DFT results

LAK gives the Ir-Sn compound IrSn2 in Fm-3m an atomic volume of 22.0 Å3/atom. Measurements on it find a volume of 21.22 Å³/atom (diffraction).
rVV10 gives LaBiH2I4 in C2/m an atomic volume of 29.6 Å3/atom.
r²SCAN+D3(BJ) predicts that SbAs5S3Se6 in Cm (-1.5% uniaxial strain along [100]) has an atomic volume of 22.9 Å3/atom.
MEAM (force field) predicts that the Mn-Ni compound MnNi5 in P-62m (biaxially strained by -2.25% in the (0001) plane) has an atomic volume of 10.9 Å3/atom.
optPBE-vdW gives the potassium indium oxide KInO2 in R-3m an atomic volume of 17.6 Å3/atom.
r2SCAN gives KIBr in Cm an atomic volume of 42.6 Å3/atom.
HSE06 gives Mg6TiO8 in Fm-3m (-1% uniaxial strain along [001]) an atomic volume of 9.9 Å3/atom.
PBEsol gives As4Bi4GaIn7 in Pm (+0.5% strain applied along the [010] axis) an atomic volume of 32.1 Å3/atom.